DFT results

r2SCAN+D3(BJ) run on dicopper sulfate [Fddd, No. 70] finished: lattice constant a = 4.318 Å, lattice constant b = 10.90 Å, lattice constant c = 14.50 Å; vs lab value: a = 4.748 Å (diffraction, on the paper's own axes)
PBE run on cubic strontium tin oxide [Pm-3m, No. 221] finished: lattice constant a = 4.112 Å, density = 6.074 g/cm³, mean distance to the nearest neighbour = 2.226 Å, mean distance from Sn to its 6 nearest neighbours = 2.056 Å; vs lab value: SrSnO3 (perovskite, Pnma): density = 6.434 g/cm³ (from unit-cell volume)
PBE run on Hf3Si3N8 [R3], C substituting for N (next to 3 Si), 12.5% C finished: lattice constant a = 9.406 Å, lattice constant c = 6.685 Å, mean distance from the doped site to its 3 nearest neighbours = 1.909 Å, change in volume per atom = 2.258 %
PBEsol run on BiAuO3 [Ama2, No. 40] finished: lattice constant a = 5.624 Å, lattice constant b = 13.20 Å, lattice constant c = 3.953 Å, density = 10.27 g/cm³, mean distance to the nearest neighbour = 2.067 Å, shortest distance between two atoms = 1.980 Å